DFT results

When PdGe (Pnma) is measured, a = 5.782, b = 3.481, c = 6.259 Å (on the paper's own axes). When MnP-type PdGe (space group Pnma) is calculated with GGA-PBEsol, the unit-cell parameter a is 5.734 Å, the cell parameter along the b axis is 3.556 Å and the lattice parameter c is 6.208 Å.